Simulation summary

We ran r²SCAN on HfAu4 (I4/m) (-0.5% uniaxial strain along [001]) and found that its cell length a is 6.671 Å, its cell length c is 4.004 Å, its density is 18.01 g/cc, its ⟨d_NN⟩ is 2.850 Å, its minimum first-shell distance around Hf is 2.894 Å and its longest Hf–neighbour distance in the first coordination sphere is 2.964 Å.
We ran r²SCAN+D3(BJ)-ATM on rhombohedral RhF3 (R-3c) and found that its mean electronic dielectric constant ε_∞ is 5.399 and its direction-averaged n(0) is 2.324.
We ran r²SCAN+SOC on tetragonal CdY2Ag (P4/mmm) and found that its density of states within about 0.2 eV of the Fermi energy is 0.745 states/eV per atom and its Fermi-surface average of v_F is 3.761 10⁵ m/s.
We ran HSE on ScAsO4 (P21/c) and found that its calculated energy band gap is 3.8 eV.
When TiS (I41md) is calculated with MS1, the cell volume per atom is 15 Å³/atom. Measurements on TiS (R-3m) find a volume of 14.86 Å³/atom (diffraction).
When Hg2Mg3S2Te3 (Imm2) is calculated with PET-MAD-S 1.6 (machine-learned potential) (remark: without LO-TO splitting), the top zone-centre optical mode is 324 1/cm.
We ran HLE17 on orthorhombic ZrSi2C3 (Imm2) (+3% uniaxial strain along [010], other dimensions held) and found that its calculated minimum direct band gap is 1.016 eV.
When monoclinic SrCuLaSe3 (P2_1/m) is calculated with WC (remark: doubtful: it includes the strain energy of another functional's geometry), the formation enthalpy is -1.6 eV atom⁻¹.
We ran HSE12s on AgCd2InS4 (I-42m) (on the lattice of AgZn2InS4) and found that its calculated minimum direct band gap is 2.152 eV.
We ran revTPSS on orthorhombic MgPSe (Pmn2_1) (remark: doubtful: it includes the strain energy of another functional's geometry) and found that its formation enthalpy is -0.5 eV atom⁻¹.
We ran GGA-PBEsol on triclinic AgGaCl3Br (P1) (+2% uniaxial strain along [100]) (remark: without LO-TO splitting) and found that its top zone-centre optical mode is 353 1/cm.
When rhombohedral In3GaAlP5 (R3m) is calculated with vdW-DF3-opt2, the m_e* is 0.08 m0.